Simulation summary

Formula & Space group & System & Method & Remark & Result & experiment \\
\hline
o-Ni₄B₃ & - & - & DFT-PBEsol & - & volume 8 Å³ per atom & volume 8.36 Å³/atom (diffraction) \\
GaAl3P2As2 & Pm & -1% biaxial strain in the (001) plane & PET-OMat-S (machine-learned potential) & - & volume 22 Å³ per atom & - \\
trigonal Cd₂BeS₂Se & P3m1 & - & PBE0@PBE & - & theoretical smallest direct gap 2.568 eV & - \\
tetragonal CuCo₂Ni & P4/mmm & - & LAK & - & net moment 1.1 μB per atom & - \\
orthorhombic Ti₃VSi₂Ge₂ & Pmmm & - & DFT-PBE & - & energy of formation -0.4 eV per atom & - \\
monoclinic ZrTa₂C₃ & C2/m & - & DFT-PBEsol & - & lattice constant a 16.59 Å; lattice constant b 3.190 Å; lattice constant c 5.524 Å; density 11.78 g/cm³; mean distance to the nearest neighbour 2.238 Å & - \\
trigonal Co₇Ge₂Si₂ & P3m1 & - & PET-OMat-S (machine-learned potential) & without LO-TO splitting & top optical phonon 421 cm⁻¹ & - \\
hexagonal SnSSe & P6₃mc & - & PBE+D3(BJ) & - & lattice constant a 3.750 Å; lattice constant c 11.92 Å; density 5.255 g/cm³; mean distance to the nearest neighbour 2.643 Å; shortest distance from S to its first shell of neighbours 2.616 Å; longest distance from S to its first shell of neighbours 2.616 Å & - \\
orthorhombic Cd₃In & Immm & +0.8% uniaxial strain along [100] & PBE+D3(BJ) & - & density of states within about 0.2 eV of the Fermi level 0.344 states/eV per atom; mean Fermi velocity 11.79 10⁵ m/s; uniaxial stress, positive in tension 0.486 GPa & - \\
rhombohedral MgZnSe₂ & R3m & - & PET-OMat-S+D3(BJ) (machine-learned potential) & - & lowest optical phonon at the zone centre (negative if imaginary) 49.02 cm⁻¹ & - \\
corundum-type In2O3 & R-3c & +1.2% biaxial strain in the (0001) plane & HSE06@PBE & - & theoretical band gap 2.3 eV & unstrained In2O3 (corundum (α), R-3c): optical gap 3.7 eV \\
trigonal Ga₅BN₄Sb₂ & P3m1 & - & DFT-r2SCAN & - & density of states within about 0.4 eV of the Fermi level 0.117 states/eV per atom & - \\